Calculated properties

| Crystal | Symmetry | Case | Method | Result | lab value |
|---|---|---|---|---|---|
| 6H-SiC | P6₃mc | (11-20) plane strained biaxially by +3%, remaining dimensions unchanged | DD-RSH-CAM | theoretical band gap 2.91 eV | unstrained SiC (6H, P63mc): band gap = 3.0 eV (UV-Vis-NIR transmission) |
| orthorhombic Ta₃Nb | Cmcm | - | DFT (PBEsol) | volume 17.7 Å³/atom | - |
| rhombohedral Ti₃Cr₂ | R-3m | - | DFT (r2SCAN) | formation energy 0.11 eV/atom | - |
| tetragonal Ir₂CoNiGe₈ | I4/mmm | - | HSE12s | theoretical band gap 0.00 eV | - |